DFT results

## La<sub>2</sub>YNbO<sub>7</sub> (Ama2)
LDA results
formation energy: -3.70 eV per atom

## Cu<sub>3</sub>Al<sub>2</sub>, (001) surface slab, thickness ≈ 10 Å, indexed as {103} in the underlying tetragonal cell
PW91 results
density of states within about 0.2 eV of the Fermi level: 0.318 states/eV per atom

## B2 NiAl, (110) slab, 12.1 Å thick layer
PBE results
remark: doubtful: it includes the strain energy of another functional's geometry
surface energy: 1.69 J/m²

## Cu<sub>4</sub>TiP<sub>2</sub>As<sub>2</sub> (P4/mmm), neutral V<sub>Cu</sub> center, 36-site supercell, all Δμ = 0 relative to the elemental phases
LDA results
remark: doubtful: it includes the strain energy of another functional's geometry
formation energy: 0.49 eV

## Cd<sub>5</sub>S<sub>3</sub>SeTe (R3m), I<sub>Te</sub> center, 1-in-4 replacement
MACE-MPA-0+D3(BJ) (machine-learned potential) results
substitution energy: -0.45 eV

## rock salt TaC
PBE results
density of states within about 0.2 eV of the Fermi level: 0.321 states/eV per atom
mean Fermi velocity: 9.431 10⁵ m/s

## Ti<sub>3</sub>VCN (Imm2), (100) slab, 6.1 Å thick layer
optB88-vdW results
remark: doubtful: it includes the strain energy of another functional's geometry
surface energy: 2.30 J/m²

## ZrTi<sub>2</sub>N<sub>2</sub>O (I4mm), (110) slab, 4.4 Å thick layer
revPBE results
remark: doubtful: it includes the strain energy of another functional's geometry
surface energy: 0.90 J/m²

## Li<sub>3</sub>Sb (Pm-3m)
PBEsol results
density of states within about 0.4 eV of the Fermi level: 0.409 states/eV per atom

## GeSi<sub>5</sub> (Imm2), (010) slab, 17.4 Å thick hydrogen-passivated film
PBE0@PBE results
computed band gap: 2.02 eV

## Cd<sub>3</sub>Br<sub>4</sub>Cl<sub>2</sub> (P-1), two-dimensional crystal, 1 monolayer
r2SCAN+D3(BJ) results
remark: doubtful
hole mass (harmonic mean over directions): 1.442 m_e

## Co<sub>2</sub>NiSi<sub>6</sub> (I4/mmm), (100) slab, 3.8 Å thick layer
r2SCAN+rVV10 results
work function: 4.84 eV

## ordered Cd<sub>0.5</sub>Zn<sub>0.5</sub>O (P3m1)
PBE results
volume: 14.6 Å³ per atom

## Ga<sub>2</sub>SbBi (R3m), (11-20) slab, 4.5 Å thick layer
PBE results
surface energy: 0.30 J/m²

## PbGeSSe (Pmn21), (100) surface, 6.1 Å film
PET-OMAD-S (machine-learned potential) results
surface energy: 0.51 J/m²

## ScAlO<sub>3</sub> (R3c)
PBEsol results
remark: without LO-TO splitting
highest zone-center phonon frequency: 700 cm⁻¹

## low cristobalite (SiO<sub>2</sub>), neutral F<sub>i</sub> center, cell size N<sub>atoms</sub> = 24
PBE results
net spin moment of the cell: 1 μB
largest spin moment on one atom: 0.176 μB

## ordered Ge<sub>0.3</sub>Si<sub>0.7</sub> (Imm2), neutral Ge<sub>Si</sub> center (site 4 of 4), cell size N<sub>atoms</sub> = 30
PBE+rVV10L results
computed widest gap near the Fermi level: 0.534 eV
computed gap between filled and empty levels: 0.534 eV
experiment: Ge0.3Si0.7 (alloy, amorphous): optical gap 1.5 eV (film, hydrogenated amorphous alloy)

## Si<sub>4</sub>C<sub>3</sub>Ge (P-4m2), neutral V<sub>Si</sub> center (next to 4 C), cell size N<sub>atoms</sub> = 32
r2SCAN+SOC results
density of states within about 0.4 eV of the Fermi level: 0.157 states/eV per atom

## HfTiGe<sub>2</sub>O<sub>8</sub> (I-4m2)
SevenNet-l3i5 (machine-learned potential) results
volume: 11.3 Å³ per atom

## NbWS4 (R3m), Ta substituting for Nb, 1 in 4
PBE+D3(BJ) results
substitution energy: 0.00 eV

## BAl<sub>2</sub>As<sub>2</sub>Sb (Imm2), (100) slab, 5.8 Å thick layer
PBEsol results
surface energy: 0.87 J/m²

## LaAc<sub>3</sub>, (111) surface slab, roughly 9 Å in thickness, outermost Ac sites occupied by Sc
PBEsol results
work function: 3.14 eV

## TlInBi2 (Pmma), (100) surface, 9.7 Å film
r²SCAN results
work function: 3.79 eV

## zinc-blende BeS (F-43m), (110) surface, 15.5 Å film
WC results
ionization potential: 6.44 eV

## MnSiO<sub>4</sub> (Cmmm), neutral V<sub>O</sub> center (next to 1 Mn and 2 Si), cell size N<sub>atoms</sub> = 36
LDA results
remark: doubtful: the moment doesn't fit the electron count, so bands are partly filled on this k-mesh
net spin moment of the cell: 0.773 μB
largest spin moment on one atom: 3.224 μB

## RbKBa<sub>5</sub>Sr (Amm2)
r²SCAN results
volume: 69.2 Å³ per atom

## Pb<sub>4</sub>CdSnTe<sub>6</sub> (P-3m1), Sb<sub>Pb</sub> center (site 2 of 2), 1-in-12 replacement
PBE results
lattice constant a: 4.587 Å
mean distance from the doped site to its 6 nearest neighbours: 3.156 Å
change in volume per atom: 0.524 %

## ZnBi (Pbca)
PBE results
volume: 27.8 Å³ per atom
experiment: ZnBi (P63mc): volume 33.44 Å³/atom (diffraction)

## HfGeTe4 (Cmc21), (110) surface, 7.7 Å film
HSE06@PBE results
computed band gap: 1.21 eV
experiment: bulk HfGeTe4 (Cmc21): optical gap 0.6 eV (assuming an indirect gap, at room temperature, from a Tauc plot of absorption)

## CaCl<sub>2</sub> (Fm-3m), (111) slab, 7.6 Å thick layer
r²SCAN results
computed band gap: 5.91 eV
experiment: bulk CaCl2 (Pnnm): band gap 10.5 eV (single crystal, XPS and quantum yield)

## ordered Sn<sub>0.5</sub>Si<sub>0.5</sub>C (P3m1)
PBEsol+D3(BJ) results
computed widest gap near the Fermi level: 0.960 eV
computed gap between filled and empty levels: 0.960 eV